1. ZrPtS2Se2 (Pm): PET-MAD-S 1.6+D3(BJ) (machine-learned potential) bulk modulus 36 GPa
2. ordered Ge2.5Si1.5C (Cm, #8): DFT-r2SCAN energy of formation 0.3 eV/atom
3. TaSiC2 (P63mc, #186), (11-20) surface plane, 4.8 Å thick film: DFT-PBE density of states within about 0.2 eV of the Fermi level 0.437 states/eV per atom
4. ordered Ge0.25Si0.75 (R-3m, #166), V_Ge^0 center, 32 atoms per supercell: DFT-r2SCAN mean outward shift of the defect site's first shell of neighbours 0.056 Å, largest shift of a host atom 0.107 Å
5. VFe (Pm-3m), (110) surface, 8.0 Å film: AM05 work function 4.2 eV
6. WSiC2 (P3m1, #156), (11-20) surface plane, 4.6 Å thick film: PET-OMAD-S (machine-learned potential) surface energy 2.1 J/m2
7. rock salt YBi (Fm-3m, #225), (110) surface plane, 8.8 Å thick film: vdW-DF-cx computed band gap 0.0 eV; vs measured: bulk YBi (Fm-3m): band gap 0 eV (metallic, no gap)
8. ordered PtSe0.25S1.75 (P3m1, #156), two-dimensional structure, 2-layer: DFT-HSE06 (remark: doubtful) electron affinity 4.7 eV